* BaScSi (P4/nmm): PBEsol density of states within about 0.2 eV of the Fermi energy 0.977 states/eV per atom, directionally averaged bare plasma frequency 2.698 eV, basal-plane Drude plasma energy ħω_p 2.655 eV, ωp ∥ c 2.780 eV, orientation-averaged ρλ product 18.26 10⁻¹⁶ Ω m², in-plane ρλ product 17.59 10⁻¹⁶ Ω m²
* Bi₃SbTe₄S₂ (Pm): r2SCAN+D3(BJ) hole effective mass (harmonic mean over directions) 0.192 m_0, maximum zone-centre vibrational frequency of the computational cell 206.9 1/cm, energy relative to the composition-weighted average of Bi₂Te₂S and Sb₂Te₂S in their R3̄m forms 1.591 meV per atom
* Sn3N4 (R-3m): LAK mean atomic volume 13.5 A^3/atom
* In2GaN3 (P-3m1), -1.5% uniaxial strain along [0001]: r2SCAN calculated band-gap energy 0.92 eV
* RbOsF₆ (rubidium osmium fluoride) (R3̄m): HSE06 (remark: doubtful: two programs disagree under PBEsol) Rb-site bond length averaged over the 12 nearest neighbours 3.130 Å
* GaAl₆As₅Sb₂ (R3m): r2SCAN hole effective mass (harmonic mean over directions) 0.260 m_0
* CuGa₂AsS₂ (I4̄m2): r2SCAN calculated band-gap energy 0.40 eV
* Ga2BiSbO8 (Cmmm): r2SCAN a-axis lattice constant 6.463 Å, cell parameter along the b axis 6.634 Å, cell length c 6.288 Å, mass density 7.369 g cm⁻³, mean nearest-neighbour (NN) spacing 1.991 Å
* Ga₂AlSb₃ (gallium aluminum antimonide) (C222₁): r2SCAN formation energy from the elements -0.24 eV/atom
* W₄Si₃Ge₅ (Imm2), at 5 GPa: r2SCAN+SOC density of states within about 0.4 eV of the Fermi energy 0.166 states/eV per atom
* MnFe3 (Pm-3m): MEAM (force field) mean atomic volume 11.9 A^3/atom
* BeZnTe₂ (beryllium zinc telluride) (P4̄m2): HSE06 calculated band-gap energy 2.57 eV
* Hf₂ZrTaN₄ (hafnium zirconium tantalum nitride) (P3m1): HSE12 density of states within about 0.2 eV of the Fermi energy 0.275 states/eV per atom
* TiSHI (R3m): r2SCAN (remark: doubtful: it includes the strain energy of another functional's geometry) formation energy from the elements -0.89 eV/atom
* ZnCd₂Al₂S₆ (zinc cadmium aluminum sulfide) (P1), at the lattice parameters of ZnCd₂Al₂Se₆: PBEsol calculated min. direct gap 1.750 eV
* PdRu7Si4 (I-42m): PBEsol mass density 8.857 g cm⁻³, mean nearest-neighbour (NN) spacing 2.402 Å, a-axis lattice constant 5.580 Å, cell length c 11.15 Å, mean radius of the first coordination shell around the ruthenium site 2.625 Å
* calcium nitride bromide (R3̄m): optB88-vdW calculated min. direct gap 2.426 eV
* Cs₄Cu₄Te₃Se (Cm): DD-r2SCANH calculated band-gap energy 3.34 eV
* HfV₂C (hafnium vanadium carbide) (Cmmm), at the lattice parameters of HfTi₂C: r2SCAN (remark: doubtful: the cells may be in different spin or electronic states, so their differences needn't come from the stated change) density of states within about 0.2 eV of the Fermi energy 0.761 states/eV per atom, average electron speed at the Fermi level 2.601 10⁵ m/s, directionally averaged bare plasma frequency 3.359 eV, orientation-averaged ρλ product 14.62 10⁻¹⁶ Ω m²
* NaCuHgSnSe₄ (I4̄): PBEsol lowest ω_opt(Γ) (< 0 if imaginary) 31.26 1/cm
* Sr₂Bi₂O₂Te₃ (C2/m): HISS (remark: doubtful) electron effective mass m* 0.31 m_0
* δ-TaNO: PET-MAD-S 1.6+D3(BJ) (machine-learned potential) (remark: without LO-TO splitting) highest Γ-point phonon frequency 744 1/cm [observed: TaNO (P21/c): highest zone-centre phonon = 835 cm⁻¹ (powder, Raman at ambient conditions)]
* SrLiZn₂Ga intermetallic (Imm2): PET-MAD-S 1.6 (machine-learned potential) formation energy from the elements -0.26 eV/atom
* YFe₂Ge₂ (yttrium iron germanide) (I4/mmm): PBEsol+DMFT max. long-lived d moment (PM state) 0.655 μ_B, maximum short-time (τ = 0) d-shell moment 1.848 μ_B, m*/m_band 1.725